Simulation summary

AlGaCO (R3m), at p = 10 GPa by PBE (remark: without LO-TO splitting) => top zone-centre optical mode 739 cm-1
zinc-blende cadmium selenide (F-43m) by PET-OMat-S (machine-learned potential) => volume 29.9 Å^3/atom [experimental value: CdSe (P63mc): volume = 28.05 Å³/atom (diffraction)]
6H-silicon carbide, P63mc starting geometry (form 2) by GFN1-xTB (tight binding) => energy relative to the P3m1 phase -475.4 meV per atom
silver indium diselenide (I4/mcm) by CHGNet 0.3.0 (machine-learned potential) => volume 24.3 Å^3/atom [experimental value: AgInSe2 (I-42d): volume = 27.27 Å³/atom (diffraction)]